Computed values

trigonal Tl3Pd2 in P-3m1, No. 164 | MACE-MPA-0 (machine-learned potential) | polycrystalline shear modulus in the Voigt-Reuss-Hill approximation: 12.02 GPa | modulus of elasticity (Hill average): 33.58 GPa | elastic tensor component C11: 65.97 GPa | elastic tensor component C12: 45.68 GPa | elastic tensor component C13: 41.78 GPa | elastic tensor component C33: 104.3 GPa
A15 AlMo3 | vdW-DF-cx | calculated band-gap energy: 0.00 eV; vs experimental value: band gap = 0 eV (a metal, no gap)
Pt, +0.75% equibiaxial strain in (111) | r2SCAN | density of states N(E) averaged over approximately E_F ± 0.2 eV: 1.744 states/eV per atom | Fermi-surface average of v_F: 4.295 10⁵ m/s | polarization-averaged intraband plasma energy: 8.860 eV | basal-plane Drude plasma energy ħω_p: 8.751 eV | intraband plasma frequency ω_p (E ∥ c): 9.075 eV | direction-averaged ρλ: 3.649 10⁻¹⁶ Ω m²; vs experimental value: unstrained Pt (Fm-3m): plasma energy = 5.15 eV (Drude fit by eye to infrared optical constants), plasma energy = 5.1 eV; unstrained Pt (fcc, Fm-3m): plasma energy = 5.15 eV (optical)
tetragonal HgNa2O2 in I4/mmm, No. 139, uniaxially strained by -0.5% along [100] | B3LYP | calculated band-gap energy: 3.35 eV
tetragonal ScAgTe2 in P-4m2, No. 115 | LDA | cell volume per atom: 31.7 Å³ per atom
rhombohedral Sn3S2SeTe3 in R3, No. 146 | rVV10 | elastic tensor component C33: 26.65 GPa | elastic tensor component C44: 6.45 GPa | Poisson's ratio from the Hill-averaged bulk and shear moduli: 0.381
orthorhombic PdY in Cmcm, No. 63 | MACE-MPA-0 (machine-learned potential) (remark: without LO-TO splitting) | highest-frequency Γ mode without LO–TO splitting: 144 1/cm
trigonal VWS3Te in P3m1, No. 156 | rVV10 | heat of formation: -0.72 eV/atom
trigonal Zn3Cd3S2Se4 in P3m1, No. 156 | r2SCAN | calculated band-gap energy: 1.28 eV
trigonal GaIn2PSb2 in P3m1, No. 156 | PBEsol | polycrystalline shear modulus in the Voigt-Reuss-Hill approximation: 25.78 GPa | modulus of elasticity (Hill average): 66.24 GPa | elastic tensor component C11: 88.79 GPa | elastic tensor component C12: 34.47 GPa | elastic tensor component C13: 28.96 GPa | elastic tensor component C33: 99.49 GPa
monoclinic LaCa2N2 in C2/m, No. 12 | HSE12s | cell volume per atom: 22.2 Å³ per atom
GaS in R3m | SOGGA | calculated minimum direct energy gap: 1.669 eV; vs experimental value: GaS (P63/mmc): smallest direct gap = 2.92 eV (modulated reflectance at room temperature)
trigonal Zn2CsRbAs2 in P-3m1, No. 164 | PBEsol | hole effective mass (harmonic mean over directions): 0.074 m₀ | polycrystalline shear modulus in the Voigt-Reuss-Hill approximation: 22.90 GPa | modulus of elasticity (Hill average): 55.98 GPa | elastic tensor component C11: 90.84 GPa | elastic tensor component C12: 27.16 GPa
tetragonal PdPtCo2Si2 in P4mm, No. 99, uniaxially strained by +0.75% along [110] | PET-OMat-S (machine-learned potential) | E(ε) − E(0): 0.429 meV per atom | uniaxial stress σ (positive in tension): 1.456 GPa
AlSiCN in P3m1 | sX-LDA | calculated band-gap energy: 4.10 eV
cubic SnPb3O in Pm-3m, No. 221 | rMS-RPBEl | density of states N(E) averaged over approximately E_F ± 0.2 eV: 0.257 states/eV per atom
MoB in I41/amd, +1.6% biaxial strain in the (100) plane | PBEsol | calculated band-gap energy: 0.00 eV; vs experimental value: unstrained MoB (α, I41/amd): band gap = 0 eV (metallic, no gap)
tetragonal AlTiC in P4/nmm, No. 129 | PBEsol | elastic tensor component C33: 180.6 GPa | elastic tensor component C44: 4.98 GPa | polarization-averaged intraband plasma energy: 5.451 eV | basal-plane Drude plasma energy ħω_p: 5.369 eV | intraband plasma frequency ω_p (E ∥ c): 5.609 eV | direction-averaged ρλ: 9.053 10⁻¹⁶ Ω m²
trigonal Zn2Cd2SSe3 in P3m1, No. 156 | PBEsol | calculated band-gap energy: 0.79 eV
InP | AK13 | calculated band-gap energy: 1.70 eV; vs experimental value: band gap = 1.34 eV (298 K)
monoclinic Ag2H6As2IBr in Pm, No. 6 | PBEsol | bulk elastic modulus: 9 GPa
orthorhombic Zr2SSeTe2 in Imm2, No. 44 | HSE06 | calculated band-gap energy: 0.00 eV
tetragonal PdKCsH2 in I4mm, No. 107 | HISS | calculated band-gap energy: 1.97 eV
rhombohedral AlInPSb in R3m, No. 160, uniaxially strained by +2.4% along [1-100] | r2SCAN | E(ε) − E(0): 3.874 meV per atom | uniaxial stress σ (positive in tension): 1.922 GPa
monoclinic SnAg2Co3 in C2/m, No. 12 | PBEsol | cell volume per atom: 14.4 Å³ per atom
AlAs | PBEsol | lattice constant a: 5.681 Å | D_calc: 3.691 g/cm3 | average nearest-neighbour interatomic distance: 2.460 Å | shortest As–neighbor distance in the first coordination shell: 2.460 Å | maximum distance from As to its first-shell neighbors: 2.460 Å; vs experimental value: a = 5.66 Å (zincblende, 291 K), density = 3.76 g/cm³ (cubic, 300 K)
orthorhombic TaCu3S2Te2 in Cmm2, No. 35, P = 2 GPa | PBEsol | lowest optical phonon frequency at Γ (imaginary shown as negative): 66.11 1/cm | mean electronic dielectric constant ε_∞: 8.926 | directionally averaged long-wavelength refractive index: 2.988
Cd2ZnO3 in Cc, at 10 GPa | HSE06 | calculated band-gap energy: 1.26 eV
tetragonal HgNaSb in P4/nmm, No. 129 | PET-OMat-S (machine-learned potential) | cell volume per atom: 28.7 Å³ per atom
chalcopyrite TlCuSe2 | optB88-vdW (remark: doubtful: it includes the strain energy of another functional's geometry) | heat of formation: -0.16 eV/atom; vs experimental value: formation enthalpy = -97.91 kJ/mol, or -0.2537 eV/atom (298 K, EMF)
trigonal CV2 in P-3m1, No. 164 | PBEsol (remark: without LO-TO splitting) | highest-frequency Γ mode without LO–TO splitting: 703 1/cm
monoclinic Ba4PI4Br in C2/m, No. 12, +1.6% (100) biaxial strain, out-of-plane dimension fixed | r2SCAN | average nearest-neighbour interatomic distance: 3.368 Å | shortest I–neighbor distance in the first coordination shell: 3.421 Å | maximum distance from I to its first-shell neighbors: 3.651 Å